MACE-MPA-0+D3(BJ) (machine-learned potential) run on α-TiNBr finished: volume = 18.0 Å³/atom; vs measured: volume 18.26 Å³/atom (diffraction)
PET-OMat-S (machine-learned potential) run on W2Mo2SeS3Te4, sheet finished: formation energy = -0.44 eV/atom
GGA-PBE run on titanium nickel germanide TiNiGe2 (Pmn21, No. 31), (100) surface, 3.9-Å-thick slab (remark: doubtful: it includes the strain energy of another functional's geometry) finished: surface energy = 1.00 J/m2
HSE06@PBE run on sodium bismuth selenide NaBiSe2 (R3m, No. 160), (11-20) surface, 9.8-Å-thick slab finished: ionization energy = 5.68 eV
PET-MAD-S 1.6+D3(BJ) (machine-learned potential) run on In2AlAsSb2 (P3m1, No. 156), (11-20) surface, 4.5-Å-thick slab finished: surface energy = 0.56 J/m2
DFT-LDA run on 1T-TiSe2 (P-3m1), sheet, 2 layers finished: density of states within about 0.2 eV of the Fermi level = 0.302 states/eV per atom
GGA-PBEsol run on hafnium zirconium nitride HfZr2N3 (P-3m1, No. 164) finished: lattice constant a = 3.203 Å, lattice constant c = 7.867 Å, density = 9.573 g/cm³, mean distance to the nearest neighbour = 2.251 Å, shortest distance between two atoms = 2.237 Å
GGA-PBE run on GaAlAsSb (P3m1, No. 156), (11-20) surface, 8.5-Å-thick slab finished: electron affinity = 3.93 eV
DFT-LDA run on tetragonal perovskite SrHfO3 finished: hole mass (harmonic mean over directions) = 2.219 m_e
HSE06@PBE run on CdCl2 (P-4m2), sheet, 2 layers finished: calculated band gap = 4.65 eV; vs measured: bulk CdCl2 (phase not stated): band gap 6.7 eV (35 K, approximate, onset of interband transition above exciton peak, reflectance)
MEAM (force field) run on Mn (Fm-3m), (311) surface, 13.6 Å film finished: surface energy = 1.53 J/m2
r2SCAN meta-GGA run on TaPtAl2 (Pmc21) finished: density of states within about 0.2 eV of the Fermi level = 0.457 states/eV per atom
GGA-PBE run on lanthanum iron aluminum oxide La2FeAlO6 (R-3, No. 148), (11-20) surface, 11.1-Å-thick slab (remark: not the ground state) finished: mean distance to the nearest neighbour = 2.002 Å, distance between the film's outermost nuclei = 10.27 Å, shortest distance between two atoms = 1.828 Å
HSEsol run on In6P4SbAs (Cm, No. 8) finished: calculated band gap = 0.65 eV
GGA-PBE run on ordered Si0.5Sn0.375Ge0.125 (P-43m, No. 215) finished: density = 4.261 g/cm³, mean distance to the nearest neighbour = 2.529 Å, lattice constant a = 5.952 Å, mean distance from Sn to its 4 nearest neighbours = 2.612 Å, mean distance from Ge to its 4 nearest neighbours = 2.479 Å
GGA-PBE run on nickel boride NiB (Cmcm, No. 63), (001) surface, 8.9-Å-thick slab finished: density of states within about 0.2 eV of the Fermi level = 0.319 states/eV per atom